DFT results

## orthorhombic InO₃Y, Sb at the In position, 1 in 8
TM results
remark: doubtful
calculated widest gap near the Fermi level: 1.699 eV
experiment: undoped InO3Y (P63cm): band gap = 3.8 eV (powder, diffuse reflectance edge)

## Al₄AsPSb₂ (space group I4̄, tetragonal), neutral missing Sb atom (site 2 of 2), 40-atom cell
DFT (LDA) results
remark: doubtful: the moment doesn't fit the electron count, so bands are partly filled on this k-mesh
net spin moment of the cell: 0.712 μB
largest spin moment on one atom: 0.025 μB

## AuPd₂Te₆ (space group P3̄1m, trigonal)
DFT-r2SCAN results
density of states within about 0.4 eV of the Fermi level: 0.520 states/eV per atom

## ScTe₂ (space group C2/m, monoclinic), In at the Sc position, 1 in 10
DFT-HSE06 results
remark: doubtful: the cells may differ in a second way, such as a distortion that only some of them made, so their differences needn't come from the stated change
substitution energy: 3.0 eV

## GeRu₂Ta, (100) surface slab, about 8 Å thick (on the ordered crystal's own axes), with Fe for the outermost Ru
HSE12 results
net magnetic moment: 0.6 μB/atom

## Be₈O₇Se (space group P3m1, trigonal)
DFT-r2SCAN results
formation energy: -2.5 eV/atom

## Al₁₂Nb₂TiW (space group Cmm2, orthorhombic), neutral missing Al atom (next to 8 Al, 3 Nb and 1 W), 48-atom cell, from the pure elements
DFT-r2SCAN results
formation energy: 1.9 eV

## AlAs₆In₅ (space group Pm, monoclinic), neutral missing In atom (site 4 of 5), 24-atom cell, from the pure elements
DFT-PBEsol results
remark: doubtful
formation energy: 3.2 eV

## Bi₂In₉La₃Te₁₆Y₆ (space group P1, triclinic), close pair
DFT-r2SCAN results
lattice constant a: 10.49 Å
lattice constant b: 10.52 Å
lattice constant c: 13.04 Å
shortest distance between the two Bi atoms: 4.468 Å

## O₃PbSn (space group C2/m, monoclinic), (100) surface plane, 18.8 Å film
DFT-PBEsol results
surface energy: 0.3 J/m2

## PrSn₂ (space group Cmmm, orthorhombic), (100) surface plane, 4.5 Å film
SOGGA results
calculated band gap: 0.0 eV

## BaCrF₈Sr₂ (space group P1̄, triclinic), neutral Cu interstitial, 36-atom cell
LDA+U results
calculated widest gap near the Fermi level: 1.347 eV
calculated gap between filled and empty levels: 1.347 eV

## Cd₂P₂Ra (space group I4/mmm, tetragonal)
PET-MAD-S 1.6 (machine-learned potential) results
elastic constant C44: 13.56 GPa
Poisson's ratio (Hill average): 0.305
longitudinal speed of sound in a polycrystal: 3.363 km/s
transverse speed of sound in a polycrystal: 1.782 km/s
elastic Debye temperature: 199.6 K

## calcite-type BFeO₃ (space group R3̄c, rhombohedral)
AM05 results
calculated widest gap near the Fermi level: 0.612 eV
calculated gap between filled and empty levels: 0.612 eV

## SrAuP (space group I-4m2), (100) surface, 8.6 Å film
DFT-HSE06 results
remark: doubtful: it includes the strain energy of another functional's geometry
surface energy: 0.9 J/m2

## BiScTe₃ (space group R3m, rhombohedral)
rev-vdW-DF2 results
hole mass (harmonic mean over directions): 0.904 m_e

## AlCaGaIr (space group C2/m, monoclinic), (001) surface plane, 14.2 Å film
DFT-r2SCAN results
surface energy: 1.1 J/m2

## I₂Mg (space group P3m1, trigonal), two-dimensional (2D) nanosheet, 1 layer
evGW0@r2SCAN results
calculated band gap: 6.6 eV

## CoIrPt (space group I4mm, tetragonal), Mn at the Ir position, 1 in 18
SOGGA results
remark: doubtful: it includes the strain energy of another functional's geometry
substitution energy: -0.2 eV

## L12 Pt₃Ti (space group Pm3̄m, cubic), Cr at the Ti position, 1 in 8
HSE12s results
remark: doubtful
density of states within about 0.4 eV of the Fermi level: 0.317 states/eV per atom

## RhSn (space group P6₃/mmc, hexagonal), (112̄0) surface plane, 7.8 Å film
DFT-HSE06 results
density of states within about 0.2 eV of the Fermi level: 0.275 states/eV per atom

## La4GaSb (space group C2/c), neutral La-on-Sb antisite, 24-atom cell
DFT-r2SCAN results
density of states within about 0.4 eV of the Fermi level: 1.055 states/eV per atom

## BaGa₄Ir₂Rh (space group R3̄m, rhombohedral), Pt at the Ir position, 1 in 8
DFT-r2SCAN results
substitution energy: -0.7 eV

## In₇MgSr₂ (space group P4̄m2, tetragonal), neutral C interstitial, 30-atom cell, from the pure elements
DFT-HSE06 results
remark: doubtful: it includes the strain energy of another functional's geometry
formation energy: 3.6 eV